DFT results

A neutral Ge vacancy (site 1 of 2) in HfSnGe2Si2N8 [P1] (28-atom cell, from the pure elements) was studied in DFT-r2SCAN, where its formation energy equals 6.46 eV.

Within DFT-PBE, the (11-20) surface of CdHgSSe [R3m] (4.2 Å film) is found to have an ionization potential of 5.54 eV.

Within PBE+D3(BJ), a bismuth-for-tungsten substitution (Bi_W) in WNbS₂Se₂ [P-6m2] (substitution level 1/4) is found to have a lattice constant a of 3.392 Å, a lattice constant c of 12.21 Å, a mean distance from the doped site to its 6 nearest neighbours of 2.676 Å and a change in volume per atom of 5.653 %.

Ti3V2Si3 [P63/mcm] was studied in PET-MAD-S 1.6 (machine-learned potential), where its formation energy equals -0.81 eV per atom.

An oxygen-for-carbon substitution (O_C) in ordered Hf₀.₅Ti₀.₅C [R-3m] (substitution level 1/14) was studied in DFT-r2SCAN, where its lattice constant a equals 3.179 Å, its lattice constant c equals 15.52 Å, its mean distance from the doped site to its 6 nearest neighbours equals 2.308 Å and its change in volume per atom equals -0.127 %.

Within DFT-PBEsol, the (100) surface of NiPdSi₂ [Pmn2₁] (8.5 Å thin film) is found to have a work function of 4.82 eV.

The (110) surface of CrWNb₂N₂ [P4mm] (6.5 Å thin film) was studied in DFT-PBE (remark: doubtful), where its surface energy equals 2.24 J/m².

The (110) surface of NiFeBeSi [F-43m] (5.7 Å thin film) was studied in DFT-PBE (remark: doubtful), where its work function equals 4.89 eV.

Within PW91, a neutral Ge vacancy (site 3 of 5) in Ge5Sn [P3m1] (24-atom cell) is found to have a density of states within about 0.4 eV of the Fermi level of 0.247 states/eV per atom.

Cu₃Ba₂LuO₆ [P4/mmm] was studied in r2SCAN+D4, where its density of states within about 0.4 eV of the Fermi level equals 0.359 states/eV per atom.

An antimony-for-germanium substitution (Sb_Ge) (10-fold site) in TiAu₂MgGe₂ [R3m] (substitution level 1/8) was studied in DFT (LDA) (remark: doubtful: it includes the strain energy of another functional's geometry), where its substitution energy equals 0.52 eV.

Within PW91, α-LiFeO2-type InLiO₂ (+1.2% biaxial strain in the (001) plane) is found to have a calculated widest gap near the Fermi level of 2.099 eV and a calculated gap between filled and empty levels of 2.099 eV. When unstrained InLiO2 (tetragonal, I41/amd) is measured, the band gap is 4.0 eV (powder, UV-vis diffuse reflectance).

Within DFT-PBE, an aluminum-for-silicon substitution (Al_Si) in ordered MgSn₀.₅Si₀.₅O₃ [R3] (substitution level 1/4) is found to have a net spin moment of the cell of 0.927 μB and a largest spin moment on one atom of 0.052 μB.

The (110) surface of NbLuO₄ [I4₁/amd] (7.6 Å thin film) was studied in DFT-r2SCAN, where its ionization potential equals 7.73 eV.

HfZrTiSiO8 [I-4m2] was studied in DFT-HSE06, where its calculated band gap equals 5.35 eV.

The (0001) surface of corundum-type In₂O₃ (9.8 Å thin film) was studied in CHGNet 0.3.0+D3(BJ) (machine-learned potential), where its surface energy equals 1.07 J/m².

ordered Ta₀.₂₅Nb₀.₇₅S₂ [Cmmm] was studied in DFT-PBEsol, where its density of states within about 0.4 eV of the Fermi level equals 0.525 states/eV per atom.

In5P4As [Imm2] was studied in DFT-PBEsol (remark: doubtful: it includes the strain energy of another functional's geometry), where its formation energy equals -0.20 eV per atom.

A two-dimensional structure of ZrHf₂Se₆ [P-31m] (layer count 3) was studied in r2SCAN+D3(BJ)-ATM, where its ionization potential equals 5.90 eV.

A film with its surfaces parallel to the (001) planes of Mo (film thickness ~8 Å) was studied in DFT (LDA), where its work function equals 4.27 eV.

Within DFT-HSE06, ordered Si₀.₁₂₅Ge₀.₈₇₅ [P-43m] is found to have a calculated band gap of 0.86 eV.

Within DFT (LDA), a neutral molybdenum vacancy (V_Mo) in MoGeSi [I4mm] (cell size N_atoms = 27) is found to have a density of states within about 0.4 eV of the Fermi level of 0.178 states/eV per atom.

Within DFT-PBE, a neutral niobium-on-selenium antisite (Nb_Se) in a sheet of NbSe₂ (Se-rich limit, 36-atom supercell) (remark: doubtful: it includes the strain energy of another functional's geometry) is found to have a formation energy of 5.07 eV.

ZnGePAs [R3m] was studied in DFT-PBE, where its volume equals 22.3 Å³ per atom.

Within DFT (LDA), AlYO₃ [R32] is found to have a calculated band gap of 4.11 eV.

CaZn3Cu2 [P6/mmm] was studied in DFT-r2SCAN, where its volume equals 16.2 Å³ per atom.

Within DFT-PBE, YAl2InN4 [Cmmm] (remark: doubtful) is found to have a hole mass (harmonic mean over directions) of 0.598 m_e.

MoSeTe [P63mc] was studied in rev-vdW-DF2, where its lattice constant a equals 3.418 Å and its lattice constant c equals 13.49 Å.

Within DFT-PBEsol, the (001) surface of NbWTi2O8 [Immm] (3.4 Å film) is found to have a density of states within about 0.2 eV of the Fermi level of 0.623 states/eV per atom.

Within DFT-PBE, ordered Sn₀.₃Ge₀.₆Si₀.₁ [Cm] is found to have a lattice constant a of 7.362 Å, a lattice constant b of 4.251 Å and a lattice constant c of 17.49 Å.

The (11-20) surface of ordered Zr₀.₅Ti₀.₅N [R-3m] (9.3 Å thin film) was studied in DFT-PBEsol (remark: doubtful), where its density of states within about 0.2 eV of the Fermi level equals 0.343 states/eV per atom.

Within AM05, ordered MgS₀.₂Se₀.₆Te₀.₂ [Imm2] is found to have a calculated smallest direct gap of 2.037 eV.